Task: estimate the PBEsol result for cubic perovskite PbSnO3 (space group Pm-3m).
Answer: volume 13.6 Å³ per atom
As measured, PbSnO3 (Fd-3m) has a volume of 15.39 Å³/atom (diffraction).

Task: estimate the r2SCAN result for PdCo5 (space group P-3m1, No. 164).
Answer: net moment 1.54 μB per atom

Q: What does LAK give for Sn3CdO4 (space group P4mm, No. 99) (lattice parameters set to MgSn3O4 values)?
A: The computed band gap is 0.22 eV.

Task: estimate the PBEsol+U result for AlVS3 (space group R32, No. 155).
Answer: volume 17.4 Å³ per atom

Task: estimate the LDA result for ordered Sn0.2Si0.8C (space group R3m, No. 160) (uniaxial [11-20] strain of +1.5%).
Answer: volume 11.2 Å³ per atom

Q: What does GW (G₀W₀@PBE) give for AlN (space group P63/mmc, No. 194)?
A: The computed smallest direct gap is 6.535 eV.
When AlN (F-43m) is measured, the smallest direct gap is 5.93 eV (film, spectroscopic ellipsometry).

Q: What does PBE give for In4NPSb2 (space group R3m, No. 160)?
A: The energy of formation is 0.09 eV per atom.

Task: estimate the PW91 result for ordered Sr0.5Ba0.5TiO3 (space group Fm-3m, No. 225).
Answer: volume 12.6 Å³ per atom